## InZr2N (R3m, no. 160)
vdW-DF3-opt2 results
volume per atom: 17.3 Å³ per atom

## PdPtSe4 (C2/m, no. 12)
r²SCAN+D3(BJ)-ATM results
volume per atom: 20.5 Å³ per atom

## Nb3Li2NaO6 (Cm, no. 8)
PET-OMAD-S (machine-learned potential) results
volume per atom: 10.1 Å³ per atom

## BiN (C2/m, no. 12)
PET-OMat-S+D3(BJ) (machine-learned potential) results
volume per atom: 33.4 Å³ per atom

## Al2La2Ca (Cmmm, no. 65)
mBEEF results
volume per atom: 32.9 Å³ per atom

## La6AsP3Se2 (C2, no. 5)
r²SCAN+SOC results
volume per atom: 28.4 Å³ per atom

## Ti2VSiC4 (P3m1, no. 156)
MACE-MPA-0 (machine-learned potential) results
volume per atom: 12.1 Å³ per atom

## Zn3PbSSe3 (Cm, no. 8)
LDA results
volume per atom: 23.6 Å³ per atom

## In2V6N (Fm-3m, no. 225)
HISS results
volume per atom: 13.3 Å³ per atom

## InAl2B2As5 (Cm, no. 8)
PET-MAD-S 1.6 (machine-learned potential) results
volume per atom: 19.8 Å³ per atom

## Ti3NbC4 (Cmmm, no. 65)
PBEsol results
volume per atom: 10.2 Å³ per atom

## Na2CdSbH (P4/mmm)
vdW-DF2 results
volume per atom: 22.2 Å³ per atom

## ZnTiSc2 (P4/mmm, no. 123)
r2SCAN results
volume per atom: 19.6 Å³ per atom

## W4VNb3Zr4 (P2/m, no. 10)
PET-OMAD-S (machine-learned potential) results
volume per atom: 18.4 Å³ per atom

## Fe3Ni3Ga2 (Fmmm)
PBEsol results
remark: doubtful: it relaxed to a cell whose proportions differ from the given one's by over 8%
volume per atom: 11.4 Å³ per atom

## AlMo4SiN2 (P-6m2, no. 187)
PBEsol results
volume per atom: 12.4 Å³ per atom

## YHOSe (P21/m, no. 11)
WC results
volume per atom: 16.3 Å³ per atom

## Zr2HfCN2 (I4mm, no. 107)
PBEsol results
volume per atom: 12.0 Å³ per atom

## AlY3C (Pm-3m, no. 221)
r2SCAN results
volume per atom: 23.3 Å³ per atom

## B2 RhY (Pm-3m, no. 221)
PET-OMAD-S (machine-learned potential) results
volume per atom: 19.3 Å³ per atom
measured: volume 19.77 Å³/atom (diffraction)

## ordered AlAs0.25Sb0.75 (P3m1, no. 156)
PBEsol results
volume per atom: 27.5 Å³ per atom

## ordered AgIn1.5Al1.5 (R32, no. 155)
PBEsol results
volume per atom: 19.8 Å³ per atom

## NiTiSi4 (P4/mmm, no. 123), +1.6% biaxial strain in the (100) plane
SCAN+rVV10 results
volume per atom: 14.7 Å³ per atom

## PtPdNbTi3 (I4/mmm, no. 139)
PBEsol results
volume per atom: 15.7 Å³ per atom

## 3R-MoSe2 (R3m, no. 160), -1.2% biaxial strain in the (0001) plane
GFN1-xTB (tight binding) results
remark: doubtful: it relaxed to a cell whose proportions differ from the given one's by over 8%
volume per atom: 19.8 Å³ per atom

## NiCu2SiO4 (P2/m, no. 10), -0.8% uniaxial strain along [001]
AM05+U results
volume per atom: 9.8 Å³ per atom

## NiZrO3 (R-3), +0.5% biaxial strain in the (10-10) plane
r²SCAN+rVV10 results
volume per atom: 11.3 Å³ per atom

## Ta4NiPd5 (Cmmm)
PET-OMat-S (machine-learned potential) results
volume per atom: 15.7 Å³ per atom

## AlSrSi (Cmcm, no. 63)
optB86b-vdW results
volume per atom: 23.0 Å³ per atom

## Au2LaB2C (I4/mmm, no. 139)
PBEsol results
volume per atom: 14.2 Å³ per atom

## HgKF (P4/nmm, no. 129)
r2SCAN results
volume per atom: 24.3 Å³ per atom

## NbTaAu5AgS8 (P-4m2, no. 115)
PBEsol results
volume per atom: 25.3 Å³ per atom